Calculated properties

Within DFT-PBE, the (101̄0) surface plane of CuAl₂ [P3̄m1] (film thickness 7.5 Å) is found to have a density of electronic states g(E) within roughly 0.2 eV on either side of the Fermi level of 0.341 states/eV per atom.
The (110) surface of NiSi [Pmmn] (11.0 Å film) was studied in DFT-r2SCAN, where its density of electronic states g(E) within roughly 0.2 eV on either side of the Fermi level equals 0.211 states/eV per atom.
FeAgAs [P4/nmm] was studied in DFT-PBEsol (remark: doubtful), where its density of electronic states g(E) within roughly 0.2 eV on either side of the Fermi level equals 0.458 states/eV per atom.
The (112̄0) surface plane of CoPtO₂ [R3̄m] (film thickness 7.1 Å) was studied in DFT-PBE, where its density of electronic states g(E) within roughly 0.2 eV on either side of the Fermi level equals 0.583 states/eV per atom.
The (111) surface plane of fcc zirconium (film thickness 7.7 Å) was studied in DFT-r2SCAN, where its density of electronic states g(E) within roughly 0.2 eV on either side of the Fermi level equals 1.686 states/eV per atom.
Within DFT (LDA), the (001) surface plane of C11b tungsten silicide (film thickness 7.8 Å) is found to have a density of electronic states g(E) within roughly 0.2 eV on either side of the Fermi level of 0.620 states/eV per atom.
Within DFT-PBEsol, L12-ordered PtFe₃ is found to have a density of electronic states g(E) within roughly 0.2 eV on either side of the Fermi level of 1.176 states/eV per atom, an average electron speed at the Fermi level of 3.122 10⁵ m/s, a spin polarization ratio near the Fermi energy of -35.88 % and a max. atomic spin moment ms of 2.577 μB. Measurements on it find an ordered moment of 2.7 μB (for Fe).
Within DFT (LDA), the (101̄0) surface plane of TiAl (titanium monoaluminide) [P3̄m1] (film thickness 5.1 Å) is found to have a density of electronic states g(E) within roughly 0.2 eV on either side of the Fermi level of 1.281 states/eV per atom.
The (112̄0) surface plane of CuAu [P6̄m2] (film thickness 8.6 Å) was studied in PBEsol+D3(BJ), where its density of electronic states g(E) within roughly 0.2 eV on either side of the Fermi level equals 0.339 states/eV per atom.
TaSiC₂ [P3m1] was studied in DFT-PBE, where its density of electronic states g(E) within roughly 0.2 eV on either side of the Fermi level equals 0.492 states/eV per atom, its average electron speed at the Fermi level equals 3.259 10⁵ m/s, its isotropic shear modulus μ (Hill approximation) equals 100.9 GPa, its Hill-averaged Young's modulus equals 258.7 GPa, its c11 equals 364.8 GPa and its c12 equals 114.2 GPa.
Within DFT-PBE, the (100) surface plane of CrWSi₄ [Cmmm] (film thickness 6.7 Å) (remark: doubtful) is found to have a density of electronic states g(E) within roughly 0.2 eV on either side of the Fermi level of 0.783 states/eV per atom.
Within PBE+D3(BJ), an ultrathin sheet of ZnSiS₃ [R3m] (2-layer stack) is found to have a density of electronic states g(E) within roughly 0.2 eV on either side of the Fermi level of 0.242 states/eV per atom.
TiGeSi [F222] was studied in AM05, where its density of electronic states g(E) within roughly 0.2 eV on either side of the Fermi level equals 0.371 states/eV per atom.
Within revPBE, the (101̄0) surface plane of AgLi [P6₃/mmc] (film thickness 10.2 Å) is found to have a density of electronic states g(E) within roughly 0.2 eV on either side of the Fermi level of 0.359 states/eV per atom.
Within DFT-PBEsol, the (111) surface plane of L12 AgAu₃ [Pm3̄m] (film thickness 9.4 Å) (remark: doubtful) is found to have a density of electronic states g(E) within roughly 0.2 eV on either side of the Fermi level of 0.257 states/eV per atom.
Co₂SrAs₂ [I4/mmm] was studied in DFT-PBE, where its density of electronic states g(E) within roughly 0.2 eV on either side of the Fermi level equals 0.681 states/eV per atom, its spin polarization ratio near the Fermi energy equals 27.01 % and its max. atomic spin moment ms equals 0.526 μB.
Within DFT (LDA), the (010) surface of In2GaN2As [Imm2] (7.5 Å film) is found to have a density of electronic states g(E) within roughly 0.2 eV on either side of the Fermi level of 0.172 states/eV per atom.
Within DFT-PBEsol, the (101) surface of Cu2TlSe2 [I4/mmm] (3.7 Å film) (remark: doubtful) is found to have a density of electronic states g(E) within roughly 0.2 eV on either side of the Fermi level of 0.227 states/eV per atom.
The (110) surface plane of Cu₃Ni₂ [I4/mmm] (film thickness 3.5 Å) was studied in DFT-r2SCAN, where its density of electronic states g(E) within roughly 0.2 eV on either side of the Fermi level equals 0.804 states/eV per atom, its spin polarization ratio near the Fermi energy equals -64.01 % and its max. atomic spin moment ms equals 0.681 μB.
Within DFT-PBEsol, the (100) surface plane of W₄Ti [C2/m] (film thickness 12.8 Å) is found to have a density of electronic states g(E) within roughly 0.2 eV on either side of the Fermi level of 0.686 states/eV per atom.
Within DFT-r2SCAN, NbSiC₂ [R3m] is found to have a density of electronic states g(E) within roughly 0.2 eV on either side of the Fermi level of 0.444 states/eV per atom and an average electron speed at the Fermi level of 3.362 10⁵ m/s.
Within DFT-PBEsol, the (110) surface plane of CrTiN₂ [P4/mmm] (film thickness 4.2 Å) is found to have a density of electronic states g(E) within roughly 0.2 eV on either side of the Fermi level of 0.517 states/eV per atom, a spin polarization ratio near the Fermi energy of 18.48 % and a max. atomic spin moment ms of 1.637 μB.
Within DFT (LDA), the (001) surface plane of Al₄Ni₃ [C2/m] (film thickness 9.1 Å) (remark: doubtful) is found to have a density of electronic states g(E) within roughly 0.2 eV on either side of the Fermi level of 0.529 states/eV per atom.
Within DFT-PBE, the (100) surface plane of Re₂SiGe [P2₁] (film thickness 9.6 Å) is found to have a density of electronic states g(E) within roughly 0.2 eV on either side of the Fermi level of 0.672 states/eV per atom.